Simulation summary

[DSH] magnesium zinc cadmium telluride Mg2ZnCdTe4 (I-4): calculated direct gap Eg,dir = 3.003 eV
[HSE06] scandium gallium aluminum nitride ScGaAl2N4 (Pmm2), biaxially strained by +2% in the (001) plane, cell otherwise fixed: calculated direct gap Eg,dir = 3.827 eV
[GW (G0W0@r²SCAN)] gallium aluminum antimonide GaAl2Sb3 (I-4m2), under an applied pressure of 1.5 GPa: calculated direct gap Eg,dir = 1.567 eV
[LDA] hexagonal MoTe2, +1.5% uniaxial deformation along [1-100]: calculated direct gap Eg,dir = 0.937 eV [measured: MoTe2 (P63/mmc): smallest direct gap = 1.06 eV (roughly, as the A exciton's energy, at an unstated temperature, by spectroscopic ellipsometry, on exfoliated multilayer flakes)]
[B3PW91] CS2 (Cmce), under an applied pressure of 1.5 GPa: calculated direct gap Eg,dir = 3.980 eV
[r²SCANh] zinc-blende GaAs (F-43m), +0.75% shear strain between [110] and [001]: calculated direct gap Eg,dir = 1.525 eV, total energy per atom referenced to zero strain = 0.246 meV per atom, shear stress σs = 0.462 GPa [measured: unstrained GaAs (F-43m): band gap = 1.35 eV (direct)]
[HSE06] cesium yttrium thallium selenide CsY2TlSe4 (P-6m2), uniaxially strained by +1% along [0001], zero transverse strain: calculated direct gap Eg,dir = 3.028 eV
[HSE06] Li2Ta2SeS3 (P3m1), -1.5% uniaxial deformation along [1-100]: calculated direct gap Eg,dir = 1.837 eV
[HSE06] stannite Ag2ZnGeS4: calculated direct gap Eg,dir = 1.787 eV, harmonic mean of the directional hole effective masses = 0.465 m_e [measured: band gap = 2.5 eV (tetragonal)]
[LDA] Al3NP2 (P3m1), under an applied pressure of 10 GPa (remark: doubtful: the gap is so narrow that the bands may be crossed or inverted): calculated direct gap Eg,dir = 0.116 eV
[DD-PBE0] lithium magnesium mercury fluoride Li2MgHgF6 (R3): calculated direct gap Eg,dir = 7.822 eV
[evGW@r²SCAN] Li2HgSnSeTe3 (Cm), +2.4% uniaxial deformation along [010]: calculated direct gap Eg,dir = 1.469 eV
[HSE06] ZnHgS2 (Pmn21), -0.75% biaxial strain in the (001) plane: calculated direct gap Eg,dir = 1.500 eV
[B3PW91] Cu2InGaSe2Te2 (C2): calculated direct gap Eg,dir = 1.203 eV
[r²SCAN] rubidium strontium osmium oxide Rb2SrOsO6 (Fm-3m): calculated direct gap Eg,dir = 1.232 eV
[PBEsol0] Ba2HfS2Se2 (I4/mmm): calculated direct gap Eg,dir = 2.007 eV
[DD-r²SCANH] Ca2Cu4Te3Se (Cm), under an applied pressure of 3 GPa: calculated direct gap Eg,dir = 1.773 eV
[HSE06] calcium scandium gallium telluride Ca2Sc3GaTe8 (Pm), using the Ca2Al3GaTe8 cell parameters: calculated direct gap Eg,dir = 1.893 eV
[MN12-SX] aluminum bismuth selenide AlBiSe (P21/m): calculated direct gap Eg,dir = 1.255 eV
[HSE06] indium gallium antimonide In2Ga3Sb5 (R3m) (remark: doubtful): calculated direct gap Eg,dir = 0.201 eV [measured: Ga0.6In0.4Sb (alloy, F-43m): band gap = 0.4 eV (polycrystal, 300 K, electrical and optical)]
[r²SCAN] NaAlAsH (P63mc), -1% uniaxial strain along [11-20]: calculated direct gap Eg,dir = 3.132 eV
[mBJ] SiGe (Imm2), under biaxial strain of -2.4% in the (001) plane: calculated direct gap Eg,dir = 1.147 eV
[HSE06] chalcopyrite LiInS2: calculated direct gap Eg,dir = 3.275 eV [measured: LiInS2 (Pna21): band gap = 3.59 eV (298 K)]
[DD-RSH-CAM] Y2SSe2 (C2/m), using the Sc2SSe2 cell parameters: calculated direct gap Eg,dir = 2.097 eV
[LDA] In2AlP2As (P3m1), +1% biaxial strain in the (0001) plane, other dimensions held: calculated direct gap Eg,dir = 0.685 eV
[LDA] potassium calcium lead oxide K2CaPbO4 (P2/m): calculated direct gap Eg,dir = 1.338 eV
[HSE06] Cu2SiS3 (Imm2), under biaxial strain of -1.5% in the (010) plane: calculated direct gap Eg,dir = 1.353 eV, total energy per atom referenced to zero strain = 3.858 meV per atom, mean in-plane stress (negative in compression) = -2.353 GPa [measured: unstrained Cu2SiS3 (Cc): band gap = 2.56 eV (powder)]
[RS-DDH+SOC] cadmium aluminum bismuth oxide Cd2AlBiO6 (R3): calculated direct gap Eg,dir = 2.607 eV
[HSE06+D3(BJ)] MgCl2 (P63mc): calculated direct gap Eg,dir = 7.073 eV [measured: MgCl2 (R-3m): band gap = 9.2 eV]
[HSE12s] cesium sodium palladium hydride CsNaPdH2 (I4mm), biaxially strained by +1.5% in the (001) plane, cell otherwise fixed: calculated direct gap Eg,dir = 1.618 eV
[HISS+SOC] Rb2Au2HfS4 (C222): calculated direct gap Eg,dir = 2.567 eV, harmonic mean of the directional hole effective masses = 0.667 m_e
[HSE06] barium zirconium palladium oxide Ba2ZrPdO6 (Fm-3m): calculated direct gap Eg,dir = 2.804 eV